Computed values

With r2SCAN+rVV10, we obtain for ThCl4 (space group I41/a) a volume per atom of 26 Å³/atom. Experimentally, ThCl4 (I41/amd) has a volume of 26.98 Å³/atom (diffraction). With r²SCAN, we obtain for NaCu3Fe4O12 (space group Im-3) a volume per atom of 9 Å³/atom. Calculations on CaLa3C6 (space group R3c) with r²SCAN yield a D_calc of 5.15 g/cm³, a cohesive energy per atom of 6.20 eV/atom and a total density of states (TDOS) at E_F of 0.54 per eV per atom. With r²SCAN, we obtain for CaAl2Si2O8 (CAS2) (space group P21) an electronic contribution to the dielectric constant from r2SCAN of 2.54. Calculations on CsIO2F2 (space group Pca21) with HSEsol yield a computed minimum direct band gap of 5.71 eV, a computed energy gap including spin-orbit interaction of 5.57 eV, a D_calc of 4.49 g/cm³ and a formation energy ΔE_cp relative to the most competing phases of -24 meV per atom. Experiment gives it a band gap of 4.5 eV (powder). With r²SCAN, we obtain for CaMg (space group Pm-3m) a volume per atom of 31 Å³/atom. With r²SCAN, we obtain for Mn2Se2S (space group Fddd) a volume per atom of 20 Å³/atom. With HSE, we obtain for KCaBi (space group F-43m) a computed energy gap of 1.4 eV. Calculations on Be4OF6 (space group P42/nmc) with r2SCAN+rVV10 yield an E_form of -3.4 eV/atom. With PBE+U, we obtain for Ba2MnReO6 (space group R-3m) a volume per atom of 15 Å³/atom. With HSEsol, we obtain for NaCaBi (space group F-43m) a computed energy gap of 1.6 eV. With r2SCAN+U, we obtain for ZnMnO2 (space group P41212) a computed energy gap of 1.1 eV. Calculations on CdNiO2 (space group R-3m) with r2SCAN+U yield a volume per atom of 11 Å³/atom. With r²SCAN, we obtain for Zr6O (space group P-31m) a volume per atom of 20 Å³/atom. With r2SCAN+rVV10, we obtain for Li3La3Bi4 (space group I-43d) a volume per atom of 26 Å³/atom. With r2SCAN+rVV10, we obtain for LaThI (space group P63mc) a volume per atom of 35 Å³/atom. With r2SCANh, we obtain for La3AlO6 (space group Cmc21) a volume per atom of 15 Å³/atom. With r²SCAN, we obtain for CaReO3 (space group R-3c) a net magnetic moment μ of 0.0 μB per atom. With GGA-PBE, we obtain for KCrO2 (potassium chromite) (space group P63mc) an E_form of -1.7 eV/atom. With r²SCAN, we obtain for Ta5N6 (space group P-62m) a volume per atom of 12 Å³/atom. In the lab, Ta5N6 (P63/mcm) shows a volume of 10.92 Å³/atom (diffraction). Calculations on ScHf2Ni9 (space group R-3m) with r²SCAN yield an E_form of -0.5 eV/atom. With r2SCAN+U, we obtain for Li2Mn3F12 (space group P-1) an E_form of -2.8 eV/atom. With r2SCAN0, we obtain for Rb2ZrF6 (space group P-3m1) a volume per atom of 17 Å³/atom. Experiment gives it a volume of 17.60 Å³/atom (diffraction). Calculations on BaCr2O4 (space group P21/m) with r2SCAN+U yield a D_calc of 5.37 g/cm³ and a formation energy ΔE_cp relative to the most competing phases of -65 meV per atom. Measurements on BaCr2O4 (orthorhombic) find a density of 4.9 g/cm³. Calculations on Ca3ScAs3 (space group R3c) with r²SCAN yield a volume per atom of 24 Å³/atom. With BEEF-vdW, we obtain for CsCuH2 (space group C2/c) (compare: mixture) an E_f (BEEF-vdW) of -0.115 eV/atom, a BEEF-vdW ensemble spread in E_form of 0.102 eV/atom, a spread in the energy relative to the mixture of competing phases of 13 meV per atom and an ensemble probability of stability against decomposition into its competing phases of 68 %. With GGA-PBE, we obtain for I (elemental iodine) (space group Pm-3m) a volume per atom of 41 Å³/atom. Experimentally, I (Cmce) has a volume of 42.63 Å³/atom (diffraction). Calculations on K2CuSb (space group Cmcm) (compare: mixture) with BEEF-vdW against the same mixture yield an E(compound) − E(competing-phase mixture) in BEEF-vdW of -42 meV per atom. With r²SCAN, we obtain for Ta3Ni2SiB (space group Fd-3m) (no spin) a volume per atom of 13 Å³/atom. With HSE, we obtain for ordered Sr0.5Ca0.5S (space group P4/mmm) a volume per atom of 25 Å³/atom. Calculations on Y2(PO4)F3 (space group P21/m) with r²SCAN yield an E_form of -3.6 eV/atom. Calculations on an YCBr(001) slab (space group C2/m) with r2SCAN+rVV10 yield an E_surf of 0.1 J/m^2.